Calculated properties

- tetragonal tetrapalladium sulfide (P-421c, #114): vdW-DF2 density of states within about 0.4 eV of the Fermi level 0.562 states/eV per atom
- PtNiSi2 (P4mm), (110) surface, 6.9 Å film: LDA work function 5.22 eV
- orthorhombic ZrHf2TaNbN5 (Imm2, #44): PBE volume 11.4 Å³/atom
- B1 cadmium(II) oxide: PBEsol volume 13.0 Å³/atom; vs experiment: volume = 12.95 Å³/atom (diffraction)
- orthorhombic CoNi2Al3 (Cmmm, #65), neutral V_Al (next to 2 Co and 6 Ni), 24 atoms/cell: PBE (remark: doubtful) net spin moment of the cell 0.178 μB
- hexagonal Ti3Co3GeSi2 (P-62m, #189): LAK (remark: doubtful: it includes the strain energy of another functional's geometry) formation energy -0.51 eV/atom
- rhombohedral Al4BAs5 (R3m, #160): PBE computed widest gap near the Fermi level 0.274 eV, computed gap between filled and empty levels 0.274 eV
- Zr4Sc2GaTe2 (Amm2): PET-OMat-S (machine-learned potential) shear modulus (Hill average) 48.98 GPa, Young's modulus (Hill average) 125.5 GPa, highest zone-centre vibration of the computed cell 268.6 cm⁻¹, energy of mixing from Sc6GaTe2 and Zr6GaTe2 in the P-62m structure 10.93 meV/atom, Poisson's ratio (Hill average) 0.282, longitudinal speed of sound in a polycrystal 4.953 km/s
- tetragonal ordered AlP0.25Sb0.25As0.5 (I-4, #82): MACE-MPA-0 (machine-learned potential) volume 23.9 Å³/atom
- trigonal ordered Cd0.25Hg0.25Zn0.5S (P3m1, #156), Al_Zn (site 2 of 2), sublattice concentration 1/8: MACE-MPA-0 (machine-learned potential) substitution energy -0.40 eV
- 2H-tin(IV) sulfide (P-3m1, #164): LDA hole mass (harmonic mean over directions) 0.645 m_e
- BaNCSCl (P21/m), (010) surface, 4.6 Å film: PBE electron affinity 2.31 eV